DFT results

Crystal & Space group & Case & Functional & Remark & Result & expt. \\
\hline
orthorhombic MnLaSi$_2$(001) surface & Cmcm & 4.0 Å thick layer & PET-OMat-S (machine-learned potential) & - & surface energy σ 1.30 J/m^2 & - \\
hexagonal BAs & P6$_3$/mmc & two-dimensional structure, 2-layer slab & HSE06 & - & calculated band gap 0.59 eV & bulk BAs (cubic (zinc blende), F-43m): band gap 1.82 eV (single crystal, 300 K, UV-visible absorption) \\
hexagonal ordered GaSe$_{0.5}$S$_{0.5}$ & P$\bar{6}$m2 & Zn dopant on a Ga site (next to 1 Ga and 3 Se), site fraction 1/16 & PBE+D3(BJ) & - & unit cell dimension a 3.714 Å; c-axis length 15.45 Å; avg. dopant–NN distance (4 neighbors) 2.425 Å; change in average atomic volume -0.738 % & - \\
AlGaAs2 & Cm & - & r2SCAN+D3(BJ) & doubtful: it includes the strain energy of another functional's geometry & ΔH$_f$ -0.52 eV atom⁻¹ & - \\